Computed values

We ran PET-OMAD-S (machine-learned potential) on VTaC2 (vanadium tantalum carbide) in P4/mmm and found that its V/N is 10.0 Å3/atom. We ran PBEsol on NiSeTe in P3m1 and found that its V/N is 19.3 Å3/atom. When InGaAlSb3 (indium gallium aluminum antimonide) in P3m1 is calculated with PET-MAD-S 1.6 (machine-learned potential), the V/N is 31.1 Å3/atom. As measured, ZrCl4 (P2/c) has a volume of 27.82 Å³/atom (diffraction). When ZrCl4 in P2/c is calculated with MACE-MPA-0+D3(BJ) (machine-learned potential), the V/N is 28.4 Å3/atom. We ran LDA on sodium trisulfide in Cmc21 and found that its V/N is 19.6 Å3/atom. When GeSnTe2 in Cm is calculated with PET-OMat-S (machine-learned potential), the V/N is 30.8 Å3/atom. When GeHf2Si3 in C2 is calculated with PBEsol, the V/N is 16.2 Å3/atom. When AlAs6B3In2 in Cm is calculated with optB88-vdW, the V/N is 20.4 Å3/atom. When AsBrV in P3m1 is calculated with PBE+D3(BJ), the V/N is 19.5 Å3/atom. We ran MEAM (force field) on PtNi6 intermetallic in C2/m and found that its V/N is 11.6 Å3/atom. We ran SevenNet-l3i5 (machine-learned potential) on TaNbW2Mo2 in Amm2 and found that its V/N is 16.7 Å3/atom. When CSi5 in Imm2 is calculated with PET-OMat-S (machine-learned potential), the V/N is 16.5 Å3/atom. When AlGa5N6 (aluminum gallium nitride) in P31m is calculated with MACE-MPA-0+D3(BJ) (machine-learned potential), the V/N is 11.3 Å3/atom. We ran PBE on CoNi2Cu3 in Pmmm and found that its V/N is 11.4 Å3/atom. We ran PET-MAD-S 1.6 (machine-learned potential) on WMo2 intermetallic in P-3m1 and found that its V/N is 15.9 Å3/atom. In the lab, K2S3 (Cmc21) shows a volume of 27.08 Å³/atom (diffraction). When potassium trisulfide in Cmc21 is calculated with PET-MAD-S 1.6 (machine-learned potential), the V/N is 27.2 Å3/atom. Experiment gives K2PdBr4 (P4/mmm) a volume of 33.79 Å³/atom (diffraction). When potassium tetrabromopalladate(II) in P4/mmm is calculated with PET-MAD-S 1.6 (machine-learned potential), the V/N is 33.9 Å3/atom. We ran SevenNet-l3i5 (machine-learned potential) on Pb3Se2Te in Immm and found that its V/N is 31.8 Å3/atom. We ran PET-MAD-S 1.6 (machine-learned potential) on NbMo2 intermetallic in Fmmm and found that its V/N is 16.4 Å3/atom. Experiment gives CuCrS2 (R3m) a volume of 16.35 Å³/atom (diffraction). We ran PET-OMat-S (machine-learned potential) on copper chromium disulfide in R3m and found that its V/N is 16.5 Å3/atom. When Ge3N4O2Si in P1 is calculated with PBEsol, the V/N is 13.4 Å3/atom. We ran PET-MAD-S 1.6 (machine-learned potential) on gallium antimonide in I-4m2 and found that its V/N is 23.4 Å3/atom. We ran PET-OMat-S (machine-learned potential) on PtNi3Si4 in Pm and found that its V/N is 13.0 Å3/atom. When MgZnO2 (magnesium zinc oxide) in Pmc21 is calculated with r2SCAN+rVV10, the V/N is 11.7 Å3/atom.